| formula | space group | system | experiment | functional | remark | result |
|---|---|---|---|---|---|---|
| TiV2NbO8 | No. 65 | - | - | RPBE | - | total magnetic moment per atom 0.25 Bohr magnetons per atom |
| barium metastannate | No. 74 | starting space group Imma | - | SevenNet-l3i5 (machine-learned potential) | - | E_f -2.18 eV per atom |
| TaNb2Ru3 | No. 123 | -3.6% (100) biaxial strain, out-of-plane dimension fixed | - | r2SCAN meta-GGA | - | density of states within about 0.2 eV of the Fermi energy 0.930 states/eV per atom |
| MoNbCo6 | P-6m2 | - | - | DFT (PBEsol) | - | density of states within about 0.2 eV of the Fermi energy 0.976 states/eV per atom |
| Cs2PNO6 | Pm | +2% biaxial strain in the (100) plane, other dimensions held | - | WC | - | electron band mass 1.07 m_0 |
| Ba2TiSnO6 | No. 225 | - | - | DFT (PBEsol) | - | volume 13.3 Å^3/atom |
| In2SeS | No. 187 | - | - | SevenNet-0+D3(BJ) (machine-learned potential) | - | E_f -0.55 eV per atom |
| wurtzite aluminium antimonide | No. 186 | - | AlSb (sphalerite, F-43m): band gap = 1.58 eV (300 K, indirect) | revPBE | - | calculated bandgap 0.96 eV |
| caesium peroxide | No. 216 | under 1 GPa | CsO (Immm) at ambient pressure: density = 4.74 g/cm³ (powder, X-ray density) | DFT (PBE) | - | ρ_calc 3.666 g/cm^3; mean nearest-neighbour (NN) spacing 2.798 Å; minimum nearest-neighbour distance for Cs 2.798 Å |
| RhCoAl2 | No. 123 | - | - | RPBE | without LO-TO splitting | top zone-centre optical mode 364 cm^-1 |
| GeSSe | - | two-dimensional structure, lattice fixed to that of SnSSe | - | HSE06 hybrid DFT | doubtful | conduction band minimum below the vacuum level 6.10 eV |
| HgMg3S2Se2 | No. 25 | - | - | DFT (PBEsol) | doubtful | hole eff. mass (directional harmonic avg.) 0.497 m_0 |
| Si2GeSn | No. 156 | (0001) in-plane biaxial strain of +2% | - | GFN1-xTB (tight binding) | - | E(ε) − E(0) 7.698 meV atom⁻¹; mean biaxial stress (tension positive) 2.383 GPa |
| Ti2SiGeO8 | No. 71 | (001) in-plane biaxial strain of +1.5% | - | r2SCAN meta-GGA | - | electron band mass 0.71 m_0 |
| Zn4SSe3 | No. 25 | - | - | rev-vdW-DF2 | doubtful: the average over energy may be far from the value at the Fermi level itself, and can even change the other way | density of states within about 0.2 eV of the Fermi energy 0.172 states/eV per atom |
| D022 titanium trialuminide | No. 139 | (001) in-plane biaxial strain of -3% | - | MACE-MPA-0 (machine-learned potential) | - | volume 14.9 Å^3/atom |
| PbZnS2 | No. 187 | - | - | DFT (PBEsol) | doubtful | electron band mass 0.23 m_0 |
| TaNbW2Se8 | No. 187 | - | - | r²SCAN+rVV10 | - | density of states within about 0.4 eV of the Fermi energy 0.352 states/eV per atom |
| MoPtMn2 | No. 216 | - | - | DFT (PBE) | - | total magnetic moment per atom 1.18 Bohr magnetons per atom |
| Ba2RuMnO6 | C2/m | - | - | PBE+U | - | largest local spin magnetic moment μ_spin 4.450 Bohr magnetons |
| InGaAlP3 | Cm | +1.6% biaxial strain in the (100) plane | - | r2SCAN meta-GGA | - | hole eff. mass (directional harmonic avg.) 0.269 m_0; E(ε) − E(0) 5.820 meV atom⁻¹; mean biaxial stress (tension positive) 2.653 GPa |
| titanium(IV) oxide | No. 137 | - | - | BLYP | - | min. optical phonon freq. at Γ (imag. as negative) 51.90 cm^-1 |
| ScPdSn | No. 216 | lattice fixed to that of ThPdSn | - | r²SCAN+rVV10 | - | density of states within about 0.2 eV of the Fermi energy 0.957 states/eV per atom; mean Fermi velocity ⟨vF⟩ 3.449 10⁵ m/s |
| InB2N3 | No. 8 | - | - | PET-OMAD-S (machine-learned potential) | - | modulus of rigidity (Hill average) 64.08 GPa; Young's modulus E in the Hill approximation 169.2 GPa |
| HgSnSeTe | No. 46 | under 6 GPa | - | DFT (PBE) | - | unit-cell parameter a 7.032 Å; cell parameter along the b axis 7.336 Å; c-axis lattice parameter 7.731 Å; ρ_calc 8.758 g/cm^3; mean nearest-neighbour (NN) spacing 2.827 Å; minimum first-shell distance around Se 2.716 Å |
| LiSe | No. 194 | - | - | GW (G0W0 from PBE) | doubtful: the k-mesh, or the interpolation on it, may be too coarse | calculated Eg (direct) 1.095 eV |
| LiMg | P4/mmm | - | - | DFT (PBE) | - | ρ_calc 1.280 g/cm^3; mean nearest-neighbour (NN) spacing 2.976 Å; unit-cell parameter a 3.391 Å; c-axis lattice parameter 3.525 Å; average Mg-site bond length (12 nearest neighbors) 3.115 Å |
| MnAl2Te4 | No. 121 | - | - | DFT (PBE) | - | electron band mass 0.70 m_0 |
| Sn3S4Se2 | No. 164 | - | - | optB88-vdW | doubtful | electron band mass 0.36 m_0 |
| CoFe | No. 187 | shear strain of +6.75% between the [0001] and [11-20] directions | unstrained CoFe (phase not stated): saturation moment per atom = 2.4 μB (293 K) | DFT (PBE) | not the ground state | total magnetic moment per atom 2.05 Bohr magnetons per atom |
| Mg2Cu | No. 70 | -1% [010] uniaxial strain | - | DFT-LDA | - | density of states within about 0.4 eV of the Fermi energy 0.301 states/eV per atom |
| hexagonal WC | P-6m2 | - | volume = 10.32 Å³/atom (diffraction) | LAK | - | volume 10.6 Å^3/atom |